Calculated properties

CdF2 (space group Pnma), +3% biaxial strain in the (010) plane
functional: LDA (VWN)
computed smallest direct gap: 2.537 eV
expt.: unstrained CdF2 (Fm-3m): smallest direct gap 8.7 eV

Mn5Co6Ge (space group Immm), +1% uniaxial strain along [001]
functional: r²SCAN
volume: 11.5 Å³ per atom

HfSn2PtS8 (space group P3m1), +1.2% biaxial strain in the (0001) plane
functional: r2SCAN+rVV10
strain normal to the (0001) plane: -1.006 %

Hf4Pt4Zn3Cd (space group P-1), -1.2% biaxial strain in the (010) plane
functional: r²SCAN
density of states within about 0.4 eV of the Fermi level: 0.361 states/eV per atom
energy relative to the unstrained cell: 4.751 meV/atom
mean in-plane stress, positive in tension: -3.562 GPa

V3Re5 (space group P4/mmm)
functional: r²SCAN
volume: 14.1 Å³ per atom

Li3Ge (space group Fm-3m)
functional: r2SCAN+rVV10
remark: doubtful: it includes the strain energy of another functional's geometry
formation energy: -0.37 eV per atom

NbWCu2Al4 (space group C222), P-4m2 order
functional: SOGGA
density of states within about 0.4 eV of the Fermi level: 0.607 states/eV per atom

RbCrTeO6 (space group P312)
functional: vdW-DF2
volume: 16.7 Å³ per atom

Zr3Pt2NiGe3 (space group P3m1)
functional: DFT-LDA
remark: doubtful: it includes the strain energy of another functional's geometry
formation energy: -0.96 eV per atom

ordered MgSe0.5S0.5 (space group P-4m2), -3% uniaxial strain along [100]
functional: GLLB-SC
remark: doubtful
hole mass (harmonic mean over directions): 0.703 m_e

Zn2Cd2S2SeTe (space group Ama2)
functional: PET-OMat-S (machine-learned potential)
volume: 26.3 Å³ per atom

InGa5Sb3As3 (space group Pmm2)
functional: MS1
formation energy: -0.20 eV per atom

BaAgCrTe3 (space group P21/m), spins alternating (010) planes
functional: MS1
largest spin moment on one atom: 3.174 μB

FeNO4 (space group C2)
functional: r²SCAN
largest spin moment on one atom: 3.964 μB

SrMn2N3 (space group Cmcm), -2.25% biaxial strain in the (010) plane
functional: MS-B86bl
density of states within about 0.4 eV of the Fermi level: 0.574 states/eV per atom

Mn2CoAl3 (space group P4/mmm), +3% biaxial strain in the (001) plane, other dimensions held
functional: GGA-PBEsol
mean distance to the nearest neighbour: 2.548 Å
shortest distance from Mn to its first shell of neighbours: 2.612 Å
longest distance from Mn to its first shell of neighbours: 2.850 Å